{"formula": "B6PSb5", "sg": "P3m1", "xc": "DFT-LDA", "density [g/cm³]": 5.877, "mean distance to the nearest neighbour [Å]": 2.169, "lattice constant a [Å]": 3.607, "lattice constant c [Å]": 17.67, "mean distance from the P site to its 4 nearest neighbours [Å]": 2.105}
{"formula": "chromic chloride", "case": "isolated sheet, +1.5% biaxial strain in its plane", "xc": "HSE06 hybrid DFT", "electron affinity [eV]": 4.5}
{"formula": "LaBiAl2O6", "sg": "P42/mcm", "xc": "r2SCAN+D3(BJ)", "mean electron effective mass [electron masses]": 0.48}
{"formula": "B2 NiGa", "case": "-2% biaxial strain in the (110) plane", "xc": "GGA-PBEsol", "lowest optical phonon at the zone centre (negative if imaginary) [cm⁻¹]": 201.2}
{"formula": "PtCo3Si4", "sg": "Amm2", "xc": "r2SCAN meta-GGA", "net magnetic moment [μB per atom]": 0.2}
{"formula": "cubic trivanadium silicide", "case": "-1% biaxial strain in the (111) plane", "xc": "GGA-PBE", "volume [Å³ per atom]": 13, "experimental value": "unstrained V3Si (Pm-3n): volume 13.30 Å³/atom (diffraction)"}
{"formula": "AuTlMn3O8", "sg": "Cm", "xc": "GGA-PBEsol", "density of states within about 0.4 eV of the Fermi level [states/eV per atom]": 0.245, "spin polarisation near the Fermi level [%]": -0.92, "largest spin moment on one atom [μB]": 2.676}
{"formula": "NiCu", "sg": "I41/amd", "case": "+2.25% biaxial strain in the (001) plane", "xc": "WC", "remark": "doubtful: it includes the strain energy of another functional's geometry", "energy relative to the unstrained cell [meV/atom]": 10.25}